Simulation summary

Task: estimate the HSEsol result for Pt5GaP in P4/mmm.
Answer: volume 14.6 Å³ per atom

Q: What does SCAN give for zinc metasilicate in Pm-3m?
A: The volume is 8.5 Å³ per atom.
In experiments on ZnSiO3 (C2/c), the volume is 11.05 Å³/atom (diffraction).

Q: What does r2SCAN meta-GGA give for strontium carbonate in R3m ([1-100] axis strained uniaxially by -1%)?
A: The volume is 12.8 Å³ per atom.
Measurements on unstrained SrCO3 (Pnma) find a volume of 12.84 Å³/atom (diffraction).

Task: estimate the HSE06+D3(BJ) result for Tl2O2ClI in Pmm2 (+2.4% biaxial strain in the (001) plane).
Answer: volume 23.0 Å³ per atom

Task: estimate the PET-OMat-S (machine-learned potential) result for FeGaSn in F-43m (remark: not the ground state).
Answer: volume 18.2 Å³ per atom

Q: What does vdW-DF-cx give for ordered MgTe0.5S0.5 in Pm?
A: The volume is 28.3 Å³ per atom.

Q: What does vdW-DF3-opt2 give for RhNiZn2 in P4/mmm?
A: The volume is 12.6 Å³ per atom.

Q: What does rigid-ion Morse (force field) give for BaMg3O4 in Cmmm?
A: The volume is 12.3 Å³ per atom.

Task: estimate the r2SCAN meta-GGA result for FeB-type titanium monosilicide (biaxial ε_∥ = +0.5%, (001) plane).
Answer: volume 14.8 Å³ per atom

Task: estimate the DFT-LDA result for indium monosulfide in Pnnm (remark: doubtful: it relaxed to a cell whose proportions differ from the given one's by over 8%).
Answer: volume 22.1 Å³ per atom
Measurements on it find a volume of 23.29 Å³/atom (diffraction).

Q: What does PBEsol+D3 give for Ca3Zn3BiSb2H3 in R3?
A: The volume is 19.0 Å³ per atom.

Task: estimate the DFT (PBEsol) result for Cs2PbSb2 in Ibam.
Answer: volume 47.2 Å³ per atom

Task: estimate the vdW-DF result for In4NSb3 in P3m1.
Answer: volume 33.5 Å³ per atom

Task: estimate the TPSS result for C15 TaV2.
Answer: volume 14.8 Å³ per atom
Experimentally, it has a volume of 15.29 Å³/atom (diffraction).

Q: What does TM give for Ga2SnS in I-42d?
A: The volume is 24.6 Å³ per atom.

Q: What does MACE-MPA-0 (machine-learned potential) give for V5Mo3 in P4/mmm?
A: The volume is 14.3 Å³ per atom.

Q: What does r2SCAN meta-GGA give for Be3Cd2Zn2Se7 in R3m?
A: The volume is 21.9 Å³ per atom.

Q: What does r2SCAN meta-GGA give for cotunnite HfO2 in Pnma (-1% uniaxial strain along [010])?
A: The volume is 9.9 Å³ per atom.
Experiment gives unstrained HfO2 (P21/c) a volume of 11.53 Å³/atom (diffraction).

Q: What does r2SCAN meta-GGA give for AlB3N4 in P-4m2 ([110] axis strained uniaxially by +3%)?
A: The volume is 7.0 Å³ per atom.

Task: estimate the vdW-DF-cx result for SrZnNCl in Cm.
Answer: volume 17.6 Å³ per atom

Q: What does EAM (force field) give for PtAg3 in Pm-3m ([001] axis strained uniaxially by +2%)?
A: The volume is 16.0 Å³ per atom.

Q: What does HSE06 hybrid DFT give for Pb4SSe2Te in P2/m?
A: The volume is 30.0 Å³ per atom.

Q: What does PET-OMat-S (machine-learned potential) give for RhBiSe in P213 (at a pressure of 10 GPa)?
A: The volume is 20.0 Å³ per atom.

Q: What does HSE06+D3(BJ) give for ZrSn3S6Te2 in P3m1?
A: The volume is 23.4 Å³ per atom.